Computed values

When Ti3ON (R-3) is calculated with DFT (r2SCAN), the net spin moment is 0.00 μB per atom.

When Fe$_3$V (Fm-3m) is calculated with revTPSS, the net spin moment is 1.24 μB per atom.

We ran r2SCANh on trizinc diarsenide (Pnn2) and found that its net spin moment is 0.00 μB per atom.

We ran DFT (r2SCAN) on HfSi2 (P6222) and found that its net spin moment is 0.00 μB per atom.

When SrCu2SiTe4 (I-42m) is calculated with r2SCAN+rVV10, the net spin moment is 0.00 μB per atom.

We ran DFT (r2SCAN) on copper aluminum dioxide (I-42d) and found that its net spin moment is 0.00 μB per atom.

We ran DFT (r2SCAN) on scandium orthotantalate (I4$_1$/a) and found that its net spin moment is 0.00 μB per atom.

When Nb6GaGe (Pm-3) is calculated with DFT (r2SCAN), the net spin moment is 0.00 μB per atom.

When AgTe (Pbca) is calculated with r2SCAN+rVV10, the net spin moment is 0.00 μB per atom.

We ran hybrid DFT (HSE06) on ZnCd$_2$MgSb$_4$ (P2$_1$) and found that its net spin moment is 0.00 μB per atom.

We ran SCAN on barium yttrium oxide (Pnma) and found that its net spin moment is 0.00 μB per atom.

We ran r2SCAN+rVV10 on ErSmO$_3$ (Pnma) (remark: 4f moments left out) and found that its net spin moment is 0.00 μB per atom.

When GaNi$_6$Sc$_2$ (C2/m) is calculated with DFT (r2SCAN), the net spin moment is 0.00 μB per atom.

When L10 HgZr (P4/mmm) is calculated with DFT-PBEsol, the net spin moment is 0.00 μB per atom.

We ran DFT (r2SCAN) on HgLi$_2$SiO$_4$ (I-42m) and found that its net spin moment is 0.00 μB per atom.

We ran DFT (r2SCAN) on Ir$_4$Si$_5$ (P2$_1$/m) and found that its net spin moment is 0.00 μB per atom.

We ran DFT (r2SCAN) on FePd (P4/nmm) and found that its net spin moment is 1.70 μB per atom. Experiment gives FePd (alloy, Fm-3m) a saturation moment per atom of 1.685 μB (magnetic induction).

We ran DFT (r2SCAN) on OsRuB$_4$ (P-6m2) and found that its net spin moment is 0.00 μB per atom.

We ran hybrid DFT (HSE06) on Be$_2$Mg$_3$O$_2$N$_2$ (R-3m) and found that its net spin moment is 0.00 μB per atom.

When Rb6CaF8 (Fm-3m) is calculated with DFT (r2SCAN), the net spin moment is 0.00 μB per atom.

We ran r2SCAN+rVV10 on CsRuC$_3$N$_3$ (R3m) and found that its net spin moment is 0.00 μB per atom.

We ran r2SCAN+U on V$_2$GdO$_4$ (Fddd) and found that its net spin moment is 0.00 μB per atom.

We ran DFT (r2SCAN) on CuLuO$_2$ (Pnma) and found that its net spin moment is 0.00 μB per atom.

When CsW$_2$NO$_2$F$_{14}$ (P-1) is calculated with r2SCAN+rVV10, the net spin moment is 0.00 μB per atom.